Simulation summary

NaTaF6 (P42/mcm) was studied in DFT-PBEsol (remark: doubtful), where its electron effective mass equals 6.36 m_e.

Within MACE-MPA-0 (machine-learned potential), InGa6N4As3 (#160) (+0.5% biaxial strain in the (0001) plane) is found to have an energy relative to the unstrained cell of 0.363 meV/atom and a mean in-plane stress, positive in tension of 0.688 GPa.

Within mBEEF, Rb2LaInO4 (P2/m) (on the lattice of Rb2LaYO4) is found to have a hole mass (harmonic mean over directions) of 1.763 m_e.

Within optPBE-vdW, TiWCo5IrAl4 (#47) (remark: doubtful: it includes the strain energy of another functional's geometry) is found to have a formation energy of -0.42 eV/atom.

Within DD-r2SCANH, Ba2CdB2O6 (#166) is found to have a calculated smallest direct gap of 6.347 eV.

Within r2SCAN-L, CaPt2ZnSi (#129) is found to have a density of states within about 0.2 eV of the Fermi level of 0.429 states/eV per atom.

Within DFT-HSE06, V3Cr2Al (#123) is found to have a formation energy of 0.14 eV/atom.

RbYBiH (#160) (on the lattice of RbInBiH) was studied in TASK (remark: doubtful), where its hole mass (harmonic mean over directions) equals 1.587 m_e.

YPb3 (#221) (on the lattice of CaPb3) was studied in DFT-PBEsol (remark: doubtful), where its density of states within about 0.2 eV of the Fermi level equals 0.542 states/eV per atom and its mean Fermi velocity equals 5.895 10⁵ m/s.

Within DFT-PBEsol, Fe4Co3PtB4 (#38) is found to have a magnetic moment of 0.82 μB/atom.

Within PET-OMat-S (machine-learned potential), Mo8Sn (I4/mmm) is found to have a lowest optical phonon at the zone centre (negative if imaginary) of -42.26 cm⁻¹.

Within DFT-PBEsol, lithium aluminum oxide (#8) is found to have a formation energy of -2.67 eV/atom. When LiAlO2 (P41212) is measured, the formation enthalpy is -1190 kJ/mol, or -3.08 eV/atom (298 K, Kubaschewski's thermochemical tables).

Lu3FeO6 (#36) was studied in DFT-HSE06, where its onset of strong absorption (10 per μm) equals 4.851 eV, its reflectance at 589 nm equals 11.17 %, its refractive index at 589 nm equals 2.004, its extinction coefficient at 589 nm equals 0.000, its refractive index at 193 nm equals 2.174 and its extinction coefficient at 193 nm equals 0.495.

Ca3HgO (Pm-3m) was studied in DFT-r2SCAN, where its density of states within about 0.2 eV of the Fermi level equals 0.530 states/eV per atom.

Within vdW-DF-cx, La2Pd3CuGa4 (#115) (remark: doubtful) is found to have a density of states within about 0.2 eV of the Fermi level of 0.633 states/eV per atom.

Within GFN1-xTB (tight binding), WMo3S6Se2 (Imm2) (remark: doubtful: it relaxed to a cell whose proportions differ from the given one's by over 8%; without LO-TO splitting) is found to have a highest zone-center phonon of 403 cm-1.

Within PET-MAD-S 1.6 (machine-learned potential), Hf3Zr2TiCu6 (#35) (remark: without LO-TO splitting) is found to have a highest zone-center phonon of 226 cm-1.

MnNbGaC (P-6m2) was studied in PET-OMat-S (machine-learned potential), where its formation energy equals -0.32 eV/atom.

SrZrO3 (R3c) was studied in DFT-HSE06, where its calculated smallest direct gap equals 5.435 eV.

Within DFT-PBEsol, V3Se4 (#2) is found to have a longest distance from V to its first shell of neighbours of 2.794 Å.

NiIr5 (Cmmm) (+2% biaxial strain in the (001) plane) was studied in DFT-PBEsol, where its density of states within about 0.2 eV of the Fermi level equals 1.253 states/eV per atom, its energy relative to the unstrained cell equals 16.93 meV/atom and its mean in-plane stress, positive in tension equals 9.811 GPa.

Within r2SCAN+rVV10, ScBN2 (P3m1) is found to have a volume of 9.6 Å³/atom.

Zr4TaC4 (#87) was studied in PET-OMAD-S (machine-learned potential) (remark: without LO-TO splitting), where its highest zone-center phonon equals 641 cm-1.

Within GFN1-xTB (tight binding), Al6SbAs5 (#146) is found to have a bulk modulus of 66 GPa.